We ran GGA-PBEsol on V (Im-3m) (-2% biaxial strain in the (111) plane) and found that its cell volume per atom is 12.8 Å3/atom. Measurements on unstrained V (Im-3m) find a volume of 13.73 Å³/atom (diffraction).

We ran GGA-PBEsol on Ta4V2FeCo (No. 123) and found that its cell volume per atom is 14.5 Å3/atom.

When A15 iron (No. 223) is calculated with LDA, the cell volume per atom is 10.5 Å3/atom. Experiment gives Fe (Im-3m) a volume of 11.78 Å³/atom (diffraction).

We ran optPBE-vdW on C7H7BrN2S (No. 2) (at 3 GPa) and found that its cell volume per atom is 10.3 Å3/atom. As measured, C7H7BrN2S (P-1) at ambient pressure has a volume of 11.90 Å³/atom (100 K, diffraction).

We ran HSE06+D3 on CB4Cl6O (No. 160) (at 1 GPa) and found that its cell volume per atom is 20.6 Å3/atom. Measurements on CB4Cl6O (R3m) at ambient pressure find a volume of 22.69 Å³/atom (292 K, diffraction).

We ran PET-MAD-S 1.6 (machine-learned potential) on Si6CSn4Ge (No. 1) (-1% biaxial strain in the (010) plane) and found that its cell volume per atom is 22.1 Å3/atom.

We ran MACE-MPA-0 (machine-learned potential) on BaScPd2Sb2 (No. 164) and found that its cell volume per atom is 25.1 Å3/atom.

When Cd4BeSTe4 (No. 160) is calculated with r²SCAN+SOC, the cell volume per atom is 30.6 Å3/atom.

When BaMgIn3 (No. 119) (-1.5% uniaxial strain along [100]) is calculated with BEEF-vdW, the cell volume per atom is 30.7 Å3/atom.

We ran rev-vdW-DF2 on gold(III) chloride (AuCl3) (No. 14) (at 1 GPa) and found that its cell volume per atom is 24.5 Å3/atom. When AuCl3 (P21/c) at ambient pressure is measured, the volume is 26.81 Å³/atom (diffraction).

We ran GGA-PBEsol on BaOsSbO6 (P312) and found that its cell volume per atom is 15.5 Å3/atom.

We ran r²SCAN+D3(BJ) on scandium disilicide (ScSi2) (No. 63) and found that its cell volume per atom is 16.4 Å3/atom. As measured, ScSi2 (P6/mmm) has a volume of 14.97 Å³/atom (diffraction).

When stannite copper cadmium tin sulfide (No. 121) (-0.5% uniaxial strain along [100]) is calculated with vdW-DF-cx, the cell volume per atom is 21.4 Å3/atom.

When molybdenum(VI) oxide (MoO3) (No. 63) (-0.5% uniaxial strain along [010]) is calculated with BEEF-vdW (remark: doubtful: it relaxed to a cell whose proportions differ from the given one's by over 8%), the cell volume per atom is 14.1 Å3/atom. Experiment gives unstrained MoO3 (Pnma) a volume of 12.68 Å³/atom (diffraction).

When Mn3Sn (Fm-3m) (-1.5% uniaxial strain along [001]) is calculated with GGA-PBEsol (remark: not the ground state), the cell volume per atom is 13.7 Å3/atom. When unstrained Mn3Sn (P63/mmc) is measured, the volume is 15.77 Å³/atom (diffraction).

When pentatungsten trisilicide (W5Si3) (No. 140) (at 12 GPa) is calculated with GGA-PBEsol, the cell volume per atom is 13.6 Å3/atom.

We ran PET-OMat-S+D3(BJ) (machine-learned potential) on C20H16Br2 (No. 2) (at 6 GPa) and found that its cell volume per atom is 8.1 Å3/atom. In experiments on C20H16Br2 (P-1) at ambient pressure, the volume is 10.60 Å³/atom (133 K, diffraction).

When ordered AgSn0.5Si0.5Te2 (No. 1) (+3% uniaxial strain along [010]) is calculated with GGA-PBEsol, the cell volume per atom is 30.1 Å3/atom.

When CIP (No. 59) is calculated with r²SCAN+D3(BJ), the cell volume per atom is 32.4 Å3/atom.

We ran MACE-MPA-0 (machine-learned potential) on YbPdAs (No. 189) (at 6 GPa) and found that its cell volume per atom is 18.2 Å3/atom.

We ran PET-OMat-S (machine-learned potential) on Ba2InSbP (No. 11) (at 2 GPa) and found that its cell volume per atom is 34.2 Å3/atom.

When CoNi2Sn8 (P-1) is calculated with HSE, the cell volume per atom is 21.5 Å3/atom.

When IAtCl2 (No. 2) (at 1.5 GPa) is calculated with rVV10, the cell volume per atom is 32.1 Å3/atom.

We ran GGA-PBEsol on Ti4O5 (No. 87) (+3% uniaxial strain along [001]) and found that its cell volume per atom is 10.0 Å3/atom.